GW (G₀W₀@PBE) gives trigonal ordered Ga0.25Al0.75N in No. 156 a calculated smallest direct gap of 4.836 eV. Experimentally, Ga0.25Al0.75N (alloy, wurtzite, P63mc) has a band gap of 5.25 eV (film, 300 K, deep-UV photoluminescence).